| Formula | Symmetry | System | Theory | Remark | Result | measured |
|---|---|---|---|---|---|---|
| antifluorite Li₂O | - | - | DFT-HSE06 | - | calculated minimum vertical gap between the valence and conduction bands 7.20 eV | - |
| tetragonal LaC₂ | - | - | r2SCAN0 | - | cell volume per atom 17 Å³/atom | volume 16.95 Å³/atom (diffraction) |
| zinc blende BeTe | - | based on the r2SCAN crystal structure | r2SCAN with independent particles and G0W0's gap | - | high-frequency dielectric constant 6.21 | electronic permittivity 6.9 |
| B1 RbCl | - | - | revPBE+D3 | - | calculated minimum vertical gap between the valence and conduction bands 5.19 eV | band gap 8.2 eV (NaCl type) |
| K₃B₆O₁₀Br | R3m | based on the r2SCAN crystal structure | PBE0 | - | calculated minimum vertical gap between the valence and conduction bands 7.39 eV | - |
| Rb₂AgVS₄ | Fddd | - | optB86b-vdW | - | unit cell dimension a 5.771 angstrom; b 13.246 angstrom; lattice constant c 22.916 angstrom | a = 5.82, b = 13.359, c = 23.184 Å (diffraction, on the paper's own axes) |
| GdAgGe | P6̄2m | - | DFT-r2SCAN | in its own antiferromagnetic order | magnetic moment 0.0 μB per atom | - |
| OsO₂ | P4₂/mnm | - | DFT-HSE06 | - | site-resolved spin magnetic moment of Os 0.89 μ_B | - |
| rock salt InTe | - | - | vdW-DF3-opt2 | - | cell volume per atom 30 Å³/atom | volume 29.22 Å³/atom (diffraction) |
| scheelite-type CaMoO₄ | - | based on the r2SCAN crystal structure | diffusion Monte Carlo | - | atomisation energy per atom 5.65 eV atom⁻¹ | - |
| MnP-type PtGe | - | - | DFT-PBEsol | - | unit cell dimension a 5.735 angstrom; b 3.710 angstrom; lattice constant c 6.086 angstrom | a = 5.732, b = 3.701, c = 6.088 Å (diffraction, on the paper's own axes) |
| ScAg₂ | I4/mmm | - | optB88-vdW | - | E_form -0.3 eV atom⁻¹ | - |
| rhombohedral Sb | - | - | HSEsol | - | cell volume per atom 30 Å³/atom | volume 30.20 Å³/atom (diffraction) |
| AsSeI | P2₁/c | based on the r²SCAN-rVV10 crystal structure | G0W0@r2SCAN | - | calculated Eg 2.2 eV | - |
| fluorite-type PbF₂ | - | - | r2SCAN, Reuss's bound at 300 K | - | B0 68 GPa | bulk modulus 61.07 GPa (fluorite, single crystal, 300 K, adiabatic, ultrasonic pulse) |
| hexagonal Laves phase LaOs₂ | - | - | rev-vdW-DF2 | - | magnetic moment 0.0 μB per atom | - |
| GdPdBi | F-43m | - | DFT-r2SCAN | - | shear modulus (isotropic average) 40.4 GPa; E (polycrystalline average) 104 GPa; Poisson's ratio of a randomly oriented polycrystal 0.294; C11 138 GPa; C12 57.7 GPa; C13 57.7 GPa | Young's modulus 102 GPa (half-Heusler, polycrystal, PEM) |
| Bi₂ZnB₂O₇ | Pba2 | - | vdW-DF-cx | - | unit cell dimension a 10.813 angstrom; b 10.948 angstrom; lattice constant c 4.908 angstrom | a = 10.823, b = 11.016, c = 4.884 Å (293 K, diffraction, on the paper's own axes) |
| Ca₂AlNbO₆ | P2₁/c | - | HSEsol | - | cell volume per atom 11 Å³/atom | - |
| CsCl-type ScAu | - | - | HSE06+D3 | - | cell volume per atom 18 Å³/atom | volume 19.14 Å³/atom (diffraction) |
| Tl₃VS₄ | I4̄3m | based on the r²SCAN-rVV10 crystal structure | r2SCANh | - | calculated Eg 2.7 eV | band gap 1.8 eV |
| rock salt KCl | - | - | LAK | without LO-TO splitting | highest optical phonon frequency at Γ 162 cm⁻¹ | highest zone-centre phonon 145.4 cm⁻¹ |
| Li₃Al₂ | R3̄m | - | PET-MAD (a learned potential that was trained on r2SCAN), at its own relaxed structure and not DFT's | - | E_form -0.2 eV atom⁻¹ | - |
| B2 TiCo | Pm-3m | - | revPBE | - | unit cell dimension a 3.006 angstrom | a = 2.991 Å (bcc, X-ray diffraction) |